First-principles data

When K2Mg3Ga3 (No. 160) is calculated with PBEsol, the formation energy per atom is 0.1 eV per atom.
We ran MS2 on W2MoO9 (No. 65) (+1.2% biaxial strain parallel to (001)) and found that its computed energy gap is 0.4 eV.
When wurtzite ZnSe (P63mc) is calculated with GLLB-SC, the computed energy gap is 2.1 eV. In the lab, it shows a band gap of 2.8 eV (wurtzite, 0 K, direct).
When cubic GaN is calculated with LDA, the electron band mass is 0.16 mₑ. In experiments on it, the electron mass is 0.15 m_e (zincblende, band edge).
When ordered Hf0.5Zr0.5O2 (No. 7) (-1% biaxial strain parallel to (001)) is calculated with PBE, the strain energy per atom is 3.043 meV atom⁻¹ and the ⟨σ∥⟩ (tension positive) is -4.356 GPa.
When cubic perovskite BaZrO3 (+0.75% biaxial strain parallel to (001)) is calculated with GW (G₀W₀@PBEsol), the computed energy gap is 4.7 eV. As measured, unstrained BaZrO3 (cubic perovskite, Pm-3m) has a band gap of 5.3 eV.
We ran PBEsol on In2Cu (No. 225) (optimized at 20 GPa from an initial I4/mmm cell) and found that its unit cell dimension a is 5.894 angstrom, its crystal density is 9.509 g/cm3, its average nearest-neighbour interatomic distance is 2.552 angstrom and its shortest interatomic distance involving Cu is 2.552 angstrom.
When Ga2AlP2N (P3m1) (-1% biaxial strain in the (11-20) plane) is calculated with r²SCAN+D3(BJ), the mean atomic volume is 17 A^3/atom.
We ran PET-OMat-S (machine-learned potential) on La2CoIn5Ga5 (No. 119) and found that its K0 is 43 GPa.
We ran PBE on CsCl-type RuAl (uniaxial [001] strain of +1.2%) and found that its D(E) averaged from about 0.2 eV below to about 0.2 eV above EF is 0.808 states/eV per atom, its average Fermi velocity is 5.446 10⁵ m/s, its strain energy per atom is 1.333 meV atom⁻¹ and its uniaxial stress σ (positive in tension) is 2.635 GPa.
When fcc In is calculated with PBEsol, the mean atomic volume is 26 A^3/atom. In the lab, In (I4/mmm) shows a volume of 26.02 Å³/atom (diffraction).
We ran r2SCAN on L12 Cu3Ag (remark: without LO-TO splitting) and found that its highest Γ-point phonon frequency is 229 cm⁻¹.
When Ti2CN (No. 59) (uniaxial [010] strain of +0.8%) is calculated with r2SCAN, the D(E) averaged from about 0.2 eV below to about 0.2 eV above EF is 0.281 states/eV per atom, the strain energy per atom is 0.946 meV atom⁻¹ and the uniaxial stress σ (positive in tension) is 4.107 GPa.
We ran HSE06@PBE on ordered Ge0.25Si0.75O2 (No. 5) (-2.25% biaxial strain parallel to (001)) and found that its computed energy gap is 6.6 eV.
We ran r²SCAN+D3(BJ) on ordered CdS0.5Se0.5 (No. 123) (+2% biaxial strain parallel to (001)) (remark: doubtful: the gap is so narrow that the bands may be crossed or inverted) and found that its computed energy gap is 0.1 eV.
We ran PBE+D3(BJ) on WMoSe3Te (P3m1) (-1% biaxial strain in the (0001) plane) and found that its computed energy gap is 0.4 eV.
When BiSbTe3 (No. 160) (-2.25% biaxial strain parallel to (0001)) is calculated with HSE06, the computed minimum direct energy gap is 0.433 eV.
When HfPtS4 (P2/m) is calculated with PBE+D3(BJ), the electron band mass is 0.43 mₑ.
When FeNiB (No. 46) is calculated with PBEsol, the distance from Fe to its farthest first-shell neighbor is 2.684 angstrom.
When Ag5CdSn2 (Pmm2) is calculated with r2SCAN (remark: doubtful: it includes the strain energy of another functional's geometry), the formation energy per atom is 0.0 eV per atom.
When In3GaTeSe3 (No. 156) (uniaxial [0001] strain of -2%) is calculated with PBE+D3(BJ), the avg. transverse strain εT is 0.318 %.
We ran MACE-MPA-0 (machine-learned potential) on CrTi2N3 (No. 164) and found that its mean atomic volume is 9 A^3/atom.
We ran PBE on YTiFe2Co2 (Imm2) (remark: doubtful) and found that its mean atomic volume is 14 A^3/atom.
When GeBiInSe4 (No. 119) is calculated with PET-MAD-S 1.6 (machine-learned potential), the mean atomic volume is 27 A^3/atom.